Calculated properties

## Ti2CrSi2 in P4/mbm
r2SCAN results
DOS within ~0.4 eV of EF: 0.524 states/eV per atom
Γ-point frequency of the computational cell's topmost phonon branch: 498.3 cm-1

## In4AsSb3 in I-42m
r2SCAN results
lattice parameter a: 6.446 angstrom
length of lattice vector c: 12.88 angstrom

## CuBiO3(100) in Pnma, 9.9 Å thick
HSE06 results
remark: doubtful: it includes the strain energy of another functional's geometry
surface energy γ: 0.41 J m-2

## Ca2PtO4 in Pbam, neutral point defect Pt_Ca, 28-atom supercell, elemental reference states
r2SCAN results
formation enthalpy: 6.69 eV

## WC-type HfS
PBEsol results
cell volume per atom: 16.6 A^3/atom

## HfZr3Bi4 in Pmmn, point defect Sc_Hf, sublattice concentration 1/4
HSE06 results
substitutional energy: -0.75 eV

## MgNi2In, (10-10)-oriented slab, roughly 11 angstroms thick, using the ordered phase's crystallographic axes, outermost indium atoms replaced by aluminum
PBEsol results
mean nearest-neighbour distance: 2.442 angstrom
vertical distance between the top and bottom atoms: 9.430 angstrom
distance from a substituted site to the nearest host atom in the film: 2.392 angstrom

## cubic BaZrO3 in Pm-3m, Bi substituting for Ba, 1 in 8
PBEsol results
theoretical largest Eg near the Fermi energy: 3.295 eV
theoretical occupied-unoccupied gap: 0.000 eV
expt.: undoped BaZrO3 (perovskite, Pm-3m): band gap 5.0 eV (powder, optical spectroscopy)

## Ti3Ru2Sn3(10-10) in P-62m, 6.3 Å thick
r2SCAN results
work function φ: 4.28 eV

## Ge2Si3 in C2/c, (001) surface, 6.2 Å film, hydrogen-capped
HSE06 results
theoretical Eg^dir: 3.282 eV

## Cs2TaBr2I4 in C2/m
r2SCAN results
lattice parameter a: 11.03 angstrom
b lattice parameter: 11.67 angstrom
length of lattice vector c: 8.028 angstrom

## VNiGa(110) in I4mm, 3.8 Å thick
LDA results
DOS within ~0.2 eV of EF: 1.228 states/eV per atom